According to HSE06, HfNiP (space group P-6m2) (-1.2% biaxial strain in the (0001) plane) has a calculated band gap of 0.00 eV.

At the r2SCAN level, Al2B4N3P3 (space group C222) (uniaxially strained by -1.5% along [100]) shows a longest distance from P to its first shell of neighbours of 2.247 Å and a mean transverse strain of 0.484 %.

At the r2SCAN level, tetragonal LaVO4 (space group I41/amd) shows a highest zone-centre vibration of the computed cell of 882.0 cm⁻¹.

According to PBEsol+DMFT, ScRu2GeP (space group I4mm) (keeping the LaRu2GeP lattice) has a largest lasting moment of a d shell in the paramagnet of 0.053 μB, a largest instantaneous moment of a d shell of 1.456 μB and a mass enhancement of the quasiparticles of 1.072.

At the PBEsol level, FrCs3At4 (space group Im-3m) shows a formation energy of -1.51 eV per atom.

According to r²SCAN+rVV10, CaNi3ZnAl (space group P2/m) has a density of states within about 0.2 eV of the Fermi level of 0.536 states/eV per atom.

According to GFN1-xTB (tight binding), ZrSnPt3Se10 (space group P3m1) (P = 3 GPa) has a density of states within about 0.4 eV of the Fermi level of 0.526 states/eV per atom.

According to HSE12s, MoRuIrO6 (space group P3m1) (+1% biaxial (0001) strain at constant perpendicular cell length) has a calculated band gap of 0.00 eV.

According to LDA+U, LaPt5 (space group Cmmm) has a density of states within about 0.4 eV of the Fermi level of 0.667 states/eV per atom.

According to optB86b-vdW, ZrMo3B4 (space group Pmm2) has a density of states within about 0.2 eV of the Fermi level of 0.382 states/eV per atom.

At the PBEsol level, NaLiAg2HfS4 (space group P-42m) (ε_biax = -1% in the (001) plane) shows a lowest optical phonon at the zone centre (negative if imaginary) of 41.41 cm⁻¹, a mean electronic relative permittivity of 4.585, a long-wavelength refractive index (mean over directions) of 2.141 and a birefringence (extraordinary less ordinary index) of -0.216.

According to PBEsol, Re3FeB4 (space group Pm) has a Poisson's ratio (Hill average) of 0.314, a longitudinal speed of sound in a polycrystal of 6.198 km/s, a transverse speed of sound in a polycrystal of 3.228 km/s and an elastic Debye temperature of 509.6 K.

At the GW (G₀W₀@PBEsol) level, BeCN2 (space group I-42d) shows a calculated band gap of 6.70 eV.

At the HSE06 level, ZnHfN2 (space group P3m1) (+4.5% uniaxial strain along [0001], other dimensions held) shows a calculated band gap of 2.78 eV.

According to HSE06, LaY3Ag2 (space group P4/mmm) has a density of states within about 0.4 eV of the Fermi level of 0.832 states/eV per atom.

At the PBEsol+D3(BJ) level, Rb6Au4BrCl (space group I4/mmm) (remark: doubtful: it includes the strain energy of another functional's geometry) shows a formation energy of -0.69 eV per atom.

According to PBEsol, NaICl2 (space group R-3m) has a hole mass (harmonic mean over directions) of 1.484 m_e.

As measured, unstrained SrCuO2 (Cmcm) has a density of 5.32 g/cm³ (single crystal, X-ray density). As measured, unstrained SrCuO2 (tetragonal, P4/mmm) has a = 3.93, c = 3.43 Å. At the r2SCAN level, infinite-layer SrCuO2 (space group P4/mmm) (uniaxially strained by +0.75% along [100]) shows a lattice constant c of 3.446 Å, a density of 5.762 g/cm³, a mean distance to the nearest neighbour of 2.115 Å, a shortest distance from Cu to its first shell of neighbours of 1.946 Å, a longest distance from Cu to its first shell of neighbours of 1.967 Å and a mean transverse strain of -0.214 %.

According to r2SCAN, Hf2TaNbSiGe (space group C2/c) has a formation energy of -0.69 eV per atom.

At the SevenNet-l3i5 (machine-learned potential) level, Rb2InBiCl6 (space group R3) shows a volume of 35.8 Å³ per atom.

At the AM05 level, Fe2Co (space group I4/mmm) shows a volume of 11.0 Å³ per atom.

According to r2SCAN, TlTeS (space group P1) (+2.25% biaxial (001) strain at constant perpendicular cell length) (remark: doubtful) has a static dielectric constant of 21.7.

At the PBEsol level, CaCuMnGe2 (space group I-4m2) (remark: without LO-TO splitting) shows a highest zone-center phonon frequency of 262 cm⁻¹.

According to PBEsol, Ta4CN (space group P-3m1) has a bulk modulus of 281 GPa.

According to r2SCAN, Pd3Se2 (space group R32) (P = 5 GPa) (remark: without LO-TO splitting) has a highest zone-center phonon frequency of 234 cm⁻¹.

According to HISS, AgCuCdSnSeS3 (space group P1) (ε_biax = +1.5% in the (010) plane) has a volume of 23.9 Å³ per atom.

Experiment gives HInO2 (Pmn21) an optical gap of 3.7 eV (at an unstated temperature, by diffuse reflectance, on a powder). At the HLE17 level, HInO2 (space group R3m) shows a calculated smallest direct gap of 3.294 eV.

At the DD-PBE0 level, BiSeO (space group I4/mmm) shows a calculated band gap of 0.81 eV.

At the r2SCAN level, Mg5O2Te3 (space group I-4m2) shows a mean electron effective mass of 0.24 electron masses.

According to r2SCAN, LuCuSi (space group P63mc) has a lattice constant a of 4.110 Å, a lattice constant c of 7.013 Å, a density of 8.629 g/cm³, a mean distance to the nearest neighbour of 2.543 Å, a shortest distance from Si to its first shell of neighbours of 2.401 Å and a longest distance from Si to its first shell of neighbours of 2.401 Å.

According to HSE06, In3AlAs2P2 (space group Pmm2) has a volume of 25.6 Å³ per atom.

Measurements on unstrained GaP (F-43m) find a volume of 20.24 Å³/atom (diffraction). At the PBEsol level, 2H-gallium(III) phosphide (ε_biax = +1.2% in the (10-10) plane) shows a volume of 20.4 Å³ per atom.